DFT results

RuCoPtNi (Pmmm) was studied in PET-OMat-S (machine-learned potential) (remark: not the ground state), where its bulk modulus B$_0$ equals 209 GPa.
Within PW91, orthorhombic TaNb$_2$C$_3$ (Immm) (under biaxial strain of -3.6% in the (100) plane, other dimensions fixed) is found to have a theoretical bandgap energy of 0.00 eV.
Within DFT (LDA), ordered Ba0.5Sr0.5HfO3 (P4/mmm) is found to have a conduction-band effective mass of 0.45 m_0.
Within PET-OMat-S (machine-learned potential), orthorhombic Hf$_2$ZrVN$_4$ (Cmmm) is found to have a formation energy from the elements of -1.59 eV per atom.
InCuO (Cmme) (at 15 GPa) was studied in DFT-PBEsol, where its volume per atom equals 13.3 Å^3/atom.
gamma-nickel (ferromagnetic configuration) was studied in DFT-r2SCAN, where its net magnetization equals 0.72 μ_B/atom. In experiments on Ni (fcc, Fm-3m), the saturation moment per atom is 0.6 μB.
Pt3Fe2Ni5 (P4/mmm) (on the lattice of Mn3Fe2Ni5) was studied in DFT-PBEsol, where its theoretical bandgap energy equals 0.00 eV.
VTaNbC3 (Cm) was studied in DFT-r2SCAN, where its DOS near E$_F$ (about ±0.4 eV) equals 0.418 states/eV per atom and its energy relative to the C2/m ordering with 67% unlike pairs equals 1.238 meV/atom.
Within DFT-r2SCAN, trigonal Cd$_3$MgCu$_2$O$_6$ (P31m) is found to have a calculated density of 5.846 g/cm^3, a mean NN distance of 2.001 Å, a cell parameter a of 5.920 Å, a lattice parameter c of 5.471 Å and a Cu-site bond length averaged over the 4 nearest neighbours of 2.001 Å.
tetragonal Sr$_2$TiSnO$_6$ (P4/mmm) was studied in DFT-PBE (remark: doubtful), where its conduction-band effective mass equals 0.68 m_0.
4H-ZnS (P63mc) (+1.2% biaxial strain in the (0001) plane) was studied in DFT (LDA), where its volume per atom equals 19.3 Å^3/atom. In the lab, unstrained ZnS (4-layer polytype, P63mc) shows a volume of 19.81 Å³/atom (diffraction).
Within DFT-PBEsol, rhombohedral GaAlS$_3$ (R$\bar{3}$) is found to have a bulk modulus B$_0$ of 98 GPa.